compound  space group  functional  remark  highest phonon wavenumber at q = 0 (without LO–TO splitting) [cm^-1]  measured
PtNi2Cu3  No. 8  DFT-r2SCAN  without LO-TO splitting  271  -
La2CoPtGe4  Amm2  SevenNet-0 (machine-learned potential)  without LO-TO splitting  237  -
Ti2MoAu  No. 123  DFT-PBEsol  without LO-TO splitting  309  -
Rh5Zn  No. 123  SevenNet-0 (machine-learned potential)  without LO-TO splitting  198  -
La2Ni4P3  No. 119  MACE-MPA-0 (machine-learned potential)  without LO-TO splitting  348  -
Na2MgSnSe4  No. 82  PET-OMat-S (machine-learned potential)  doubtful: it relaxed to a cell whose proportions differ from the given one's by over 8%; without LO-TO splitting  276  -
La3Bi2Se  P-3m1  PET-OMat-S (machine-learned potential)  without LO-TO splitting  145  -
Ni2AuCuSn4  No. 164  DFT-PBEsol  without LO-TO splitting  241  -
ZrMoO4  I41/amd  MACE-MPA-0 (machine-learned potential)  without LO-TO splitting  629  -
CoCuAl3  No. 160  EAM (force field)  without LO-TO splitting  294  -
Sr3Cr2O8  No. 5  PET-OMat-S (machine-learned potential)  without LO-TO splitting  825  -
Ru6Pt  No. 166  PET-OMAD-S (machine-learned potential)  without LO-TO splitting  237  -
Ag2HgSiSeTe3  Cm  DFT-PBEsol  without LO-TO splitting  380  -
Sr2GeAsSb  P-1  DFT-PBEsol  doubtful: it relaxed to a cell whose proportions differ from the given one's by over 8%; without LO-TO splitting  262  -
Hf2NiZnN  No. 129  MACE-MPA-0 (machine-learned potential)  without LO-TO splitting  504  -
KAl2NbO6  No. 15  MACE-MPA-0+D3(BJ) (machine-learned potential)  without LO-TO splitting  875  -
LaY3Ag2  No. 123  MACE-MPA-0 (machine-learned potential)  without LO-TO splitting  117  -
Ba2NiP  R3m  PET-OMat-S (machine-learned potential)  without LO-TO splitting  205  -
C14 Mg2Lu  No. 194  DFT-PBEsol  without LO-TO splitting  348  -
In2SnTeO8  No. 65  DFT-PBEsol  without LO-TO splitting  729  -
Pt4PdCu4  No. 139  PET-OMAD-S (machine-learned potential)  without LO-TO splitting  211  -
MnNiSn  No. 216  SevenNet-0 (machine-learned potential)  without LO-TO splitting  200  -
GdScO3  No. 11  rigid-ion Morse (force field)  without LO-TO splitting  831  GdScO3 (Pnma): highest zone-centre phonon 669 cm⁻¹ (single crystal, polarized Raman scattering at room temperature)
MnFeNi2  No. 160  SevenNet-l3i5 (machine-learned potential)  without LO-TO splitting  397  -